DFT results

DFT-PBEsol predicts that CsCl-type RuAl (-0.5% isotropic strain within the (110) plane) has a resistivity ρ at 300 K of 6.4 μΩ cm. Experimentally, unstrained RuAl (Pm-3m) has a resistivity of 14.3 μΩ cm (polycrystal, 300 K, van der Pauw). DFT-PBEsol predicts that BaAg2Si2 (I4/mmm, No. 139) (+2% isotropic strain within the (110) plane) has a N(E) within ~0.2 eV of EF of 0.360 states/eV per atom, an energy difference ΔE with respect to the unstrained lattice of 7.030 meV/atom and a mean biaxial stress (tension positive) of 2.643 GPa. r²SCAN+D3(BJ) gives Ga2Te2S3 (C2/m, No. 12) a formation enthalpy of -0.43 eV per atom. DFT (r2SCAN) gives L12 Ag3In (+3.38% [001]/[110] shear strain) a lowest optical phonon frequency at Γ (imaginary shown as negative) of 87.56 1/cm. DFT (r2SCAN) gives Cu3P2 (P-4m2, No. 115) a calculated Eg of 0.00 eV. hybrid DFT (HSE06) gives ordered Ga0.75Al0.25P0.5Sb0.5 (R3m, No. 160) (cell parameters taken from Ga3AlP2As2) (remark: doubtful) a calculated Eg of 0.40 eV. hybrid DFT (HSE06) predicts that CaCu2SeS (C2/m, No. 12) has an avg. distance from S to its 4 NNs of 2.401 Å and an avg. distance from Se to its 4 NNs of 2.517 Å. GLLB-SC gives Sr2GeO4 (I4/mmm, No. 139) (+1.5% isotropic strain within the (001) plane) a calculated smallest direct gap of 5.410 eV. DFT (r2SCAN) predicts that SrCa2F6 (P-31m, No. 162) (-0.8% isotropic strain within the (0001) plane) (remark: without LO-TO splitting) has an ω_max(Γ) of 397 1/cm. DFT-PBEsol predicts that ordered Mg0.6Zn0.4Se (C2/m, No. 12) has a hole effective mass (harmonic mean over directions) of 0.401 m_0, a polycrystalline shear modulus in the Voigt-Reuss-Hill approximation of 43.16 GPa, a VRH Young's modulus of 107.5 GPa, a Poisson's ratio νH in the Hill approximation of 0.246 and a polycrystalline longitudinal sound velocity of 5.011 km s⁻¹. DFT (r2SCAN) predicts that ordered Hf0.5Zr0.5RuBi (P-4m2, No. 115) (cell parameters taken from HfZrRu2Sb2) has an average nearest-neighbour interatomic distance of 2.725 Å and a mean distance between the bismuth site and the 4 closest atoms of 2.728 Å. DFT-PBEsol predicts that L12 TiPd3 (Pm-3m) (-3% uniaxial strain along [111]) has an energy difference ΔE with respect to the unstrained lattice of 13.75 meV/atom and a σ_uniaxial (tensile > 0) of -10.26 GPa.